Computed values

Mn3CoSi [P213, #198] by r2SCAN => calculated energy band gap 0.0 eV
hexagonal ErGaO3 by HSE06 (remark: 4f levels left out) => calculated energy band gap 4.7 eV
rock-salt MgS by HSE06 => calculated energy band gap 3.8 eV
beta-MgMoO4 [C2/m, #12] by evGW0 => calculated energy band gap 6.9 eV; vs observed: optical gap = 4.97 eV (the energy at which the edge's Urbach tails converge, from 100 to 500 K, by optical absorption, on a single crystal)
LiBaP3O9·3H2O [P-1], start: HSE06 by GW (G₀W₀@HSE06) => calculated energy band gap 9.7 eV
CaAl2O4 [P21/m, #11] by HSE06 => calculated energy band gap 7.0 eV
CaAlSi2 [P-3m1, #164] by r2SCAN => calculated energy band gap 0.0 eV
Mn2CoB2 [P4/mbm] by r2SCAN => calculated energy band gap 0.0 eV
CsLiCl2 [P4/nmm, #129] by HSE06 => calculated energy band gap 6.5 eV
C4H4N8 [P21/c, #14] by DD-r2SCANH => calculated energy band gap 4.7 eV
Cd4ZnTe5 [R3m, #160] by HSE06 => calculated energy band gap 1.6 eV; vs observed: Cd0.8Zn0.2Te (alloy, F-43m): optical gap = 1.57 eV (300 K, transmission cut-on energy, optical transmission)
zinc-blende AlN by HSE06 => calculated energy band gap 4.5 eV; vs observed: band gap = 5.4 eV (zincblende, 298 K)